Computed values

A 2D sheet of FeRhSe2 [P-4m2] (3 layers) was studied in r²SCAN-L, where its calculated bandgap energy equals 0.00 eV.

The (110) face of Y2IrNi [Fm-3m] (7.1 Å film) was studied in HSE06 hybrid DFT, where its calculated bandgap energy equals 0.00 eV.

Within HISS, the (110) face of AgP3O8 [C2/m] (4.1 Å film) is found to have a calculated bandgap energy of 5.99 eV.

Pd2In [C2/m] was studied in BEEF-vdW, where its calculated bandgap energy equals 0.00 eV.

The (101) face of MgSc4Ag5 [P4/mmm] (9.8 Å film) was studied in HSEsol, where its calculated bandgap energy equals 0.00 eV.

Within PBEsol0, BaTe [Pm-3m] is found to have a calculated bandgap energy of 2.04 eV.

Within HISS, TiSbTe [Immm] is found to have a calculated bandgap energy of 0.00 eV.

Within r²SCAN+D3(BJ), TaMo2WS8 [Imm2] is found to have a calculated bandgap energy of 0.00 eV.

The (11-20) surface of Rh3Cu [R-3m] (13.3 Å film) was studied in r2SCAN meta-GGA, where its calculated bandgap energy equals 0.00 eV.

A 2D sheet of ordered HfSe0.5Te1.5 [Pm] (2 layers) was studied in r²SCAN+D3(BJ), where its calculated bandgap energy equals 0.00 eV.

Within HSE12s, PdCoIn4 [P4/mmm] is found to have a calculated bandgap energy of 0.00 eV.

Within HSE06 hybrid DFT, ScRu2Bi [Fm-3m] is found to have a calculated bandgap energy of 0.00 eV.

The (110) face of NbVMn2 [P4/mmm] (4.1 Å film) was studied in vdW-DF2 (remark: doubtful), where its calculated bandgap energy equals 0.00 eV.

The (110) face of Heusler Ni2MnIn (8.4 Å film) was studied in AM05, where its calculated bandgap energy equals 0.00 eV.

Within DFT (PBEsol), LaVO4 [I41/a] is found to have a calculated bandgap energy of 3.09 eV. Measurements on LaVO4 (monoclinic monazite, P21/c) find a band gap of 3.4 eV (powder, 300 K, diffuse reflectance).

Within r²SCAN+rVV10, the (10-10) face of CaCu2Si [P63/mmc] (3.5 Å film) is found to have a calculated bandgap energy of 0.00 eV.

YbBr2 [Pbca] was studied in HISS, where its calculated bandgap energy equals 3.87 eV.

Within HSE06 hybrid DFT, the (110) face of Bi2Pd [Fm-3m] (14.3 Å film) is found to have a calculated bandgap energy of 0.00 eV. As measured, bulk Bi2Pd (phase not stated) has a band gap of 0 eV (a metal, no gap).

The (110) face of Mg4La2NiAu [Amm2] (9.7 Å film) was studied in MS1, where its calculated bandgap energy equals 0.00 eV.

Within DFT (PBEsol), Sr2Pd2Zn3 [C2/m] is found to have a calculated bandgap energy of 0.00 eV.

The (110) face of Y5ScCu4 [P4/mmm] (4.8 Å film) was studied in DFT (PBEsol), where its calculated bandgap energy equals 0.00 eV.

The (11-20) face of ordered Sc0.5In0.5N [P3m1] (7.1 Å film) was studied in HISS, where its calculated bandgap energy equals 2.62 eV.

NbPtS2Te2 [P1] was studied in HSE06+D3(BJ), where its calculated bandgap energy equals 0.00 eV.

Within HSE06 hybrid DFT, a (10-11) surface slab of Pd7Ag2 (about 11 Å thick ({311} on the underlying cubic axes), with Au for the outermost Ag) is found to have a calculated bandgap energy of 0.00 eV.

Within HSE06 hybrid DFT, the (110) surface of half-Heusler TiNiGe [F-43m] (5.9 Å film) is found to have a calculated bandgap energy of 0.00 eV.

Within r²SCAN+rVV10, the (100) surface of Cd5S4Se [I-4] (9.3 Å film) is found to have a calculated bandgap energy of 1.37 eV.

Within r²SCAN+rVV10, MgSc5Cu4Ni2 [Cm] is found to have a calculated bandgap energy of 0.00 eV.

Within HSE12s+SOC, SrScPd2Al [I-4m2] is found to have a calculated bandgap energy of 0.00 eV.

Within HISS, the (11-20) face of KIrF6 [R-3m] (11.4 Å film) is found to have a calculated bandgap energy of 2.56 eV.

The (010) surface of Y2Au [Pnma] (14.7 Å film) was studied in HISS, where its calculated bandgap energy equals 0.00 eV.

The (11-20) face of MgCuAs [P3m1] (4.1 Å film) was studied in DFT-LDA, where its calculated bandgap energy equals 0.66 eV.

TaMo4Se10 [P1] was studied in r²SCAN+D3(BJ), where its calculated bandgap energy equals 0.00 eV.